Q: What does PBEsol give for the (001) surface plane of Fe (iron) in Fm$\bar{3}$m, no. 225 (11.9 Å film) (remark: doubtful)?
A: The work function is 5.02 eV.
Experimentally, Fe (Im-3m) has a work function of 4.67 eV ((001) face).

Q: What does PBE give for a sheet of Nb2CS2 in R-3m (1 layer)?
A: The density of states within about 0.2 eV of the Fermi level is 0.290 states/eV per atom.

Task: estimate the PBE result for CuGaTe$_2$ (copper gallium telluride) in R$\bar{3}$m, no. 166.
Answer: lattice constant a 4.024 Å, lattice constant c 19.69 Å, density 7.007 g/cm³, mean distance to the nearest neighbour 2.812 Å and shortest distance between two atoms 2.777 Å
Experiment gives CuGaTe2 (chalcopyrite, I-42d) a density of 5.99 g/cm³.

Task: estimate the LDA result for hcp Co in P63/mmc.
Answer: net moment 1.51 μB/atom
Experimentally, it has a saturation moment per atom of 1.7 μB (bulk).

Q: What does PBE give for Pb incorporated on the Cu sublattice in chalcopyrite copper gallium sulfide in I$\bar{4}$2d, no. 122 (1 in 8)?
A: The computed widest gap near the Fermi level is 0.586 eV and the computed gap between filled and empty levels is 0.000 eV.
When undoped CuGaS2 (chalcopyrite, I-42d) is measured, the band gap is 2.43 eV (300 K).

Q: What does PET-OMat-S (machine-learned potential) give for Ru substituting for Ni in NiSi2 in Fm-3m (1 in 8)?
A: The substitution energy is -0.18 eV.

Q: What does PBE give for TiMg(110) in Pm$\bar{3}$m, no. 221 (9.4 Å film)?
A: The work function is 3.00 eV.

Q: What does PBE give for TaVO$_5$(100) in Pmn2$_1$, no. 31 (7.5 Å film)?
A: The mean distance to the nearest neighbour is 1.753 Å, the distance between the film's outermost nuclei is 6.345 Å and the shortest distance between two atoms is 1.606 Å.

Task: estimate the SevenNet-0 (machine-learned potential) result for Ge incorporated on the P sublattice (8-fold site) in Sr$_3$P$_4$ in Cc, no. 9 (1 in 16).
Answer: substitution energy 0.69 eV

Q: What does LDA give for fcc titanium?
A: The density of states within about 0.2 eV of the Fermi level is 1.748 states/eV per atom and the mean Fermi velocity is 3.415 10⁵ m/s.

Task: estimate the PBE+D3 result for ZnAl in R-3m.
Answer: density of states within about 0.2 eV of the Fermi level 0.313 states/eV per atom and mean Fermi velocity 14.46 10⁵ m/s

Q: What does r2SCAN+D3(BJ) give for Ga$_4$TeSe$_3$ in P2/m, no. 10?
A: The energy of formation is -0.60 eV/atom.

Task: estimate the PBE0@PBE result for a two-dimensional crystal of P$_2$S$_3$ (diphosphorus trisulfide) in P$\bar{1}$, no. 2 (2 layers).
Answer: computed smallest direct gap 3.674 eV

Task: estimate the HSE06@PBE result for Tl3SbS4 in I-43m.
Answer: computed band gap 2.20 eV

Q: What does HSE06@PBE give for P substituting for O (site 1 of 2) in Rb3NbO8 in I-42m (1 in 16)?
A: The computed widest gap near the Fermi level is 2.269 eV, the computed gap between filled and empty levels is 2.269 eV, the net spin moment of the cell is 1 μB and the largest spin moment on one atom is 0.260 μB.

Task: estimate the r2SCAN+rVV10 result for SnSiO$_4$(010) in Cmmm, no. 65 (6.5 Å film).
Answer: ionization energy 7.90 eV

Task: estimate the PBE result for Au2P3TeI2 in Pm.
Answer: density of states within about 0.4 eV of the Fermi level 0.445 states/eV per atom

Q: What does r2SCAN+D3(BJ) give for a two-dimensional crystal of MgSn$_3$O$_4$ in I4mm, no. 107 (1 layer) (remark: doubtful)?
A: The ionization energy is 5.64 eV.

Task: estimate the SevenNet-0 (machine-learned potential) result for a neutral Cu interstitial in In$_5$PAs$_4$ in Cm, no. 8 (30-atom cell, from the pure elements).
Answer: defect formation energy 1.06 eV

Q: What does LDA give for GaN (gallium nitride)?
A: The computed smallest direct gap is 1.707 eV.
In experiments on it, the band gap is 3.4 eV (bulk).

Q: What does LDA give for Fe incorporated on the Mn sublattice (site 1 of 2) in Cs$_2$Mn$_3$S$_4$ in Ibam, no. 72 (16.7% Fe) (remark: not the ground state; doubtful: the moment doesn't fit the electron count, so bands are partly filled on this k-mesh)?
A: The net spin moment of the cell is 23.5 μB and the largest spin moment on one atom is 3.854 μB.

Q: What does LDA give for B2 nickel monoaluminide(110) (6.1 Å film)?
A: The density of states within about 0.2 eV of the Fermi level is 0.532 states/eV per atom.

Task: estimate the LDA result for CoAgAl$_2$(110) in P4/mmm, no. 123 (6.0 Å film) (remark: doubtful).
Answer: spin polarisation near the Fermi level -9.00 % and largest spin moment on one atom 0.173 μB

Q: What does LDA give for a neutral H vacancy (1-fold site) in paraelectric cesium dihydrogen phosphate (32-atom cell)?
A: The net spin moment of the cell is 1 μB and the largest spin moment on one atom is 0.447 μB.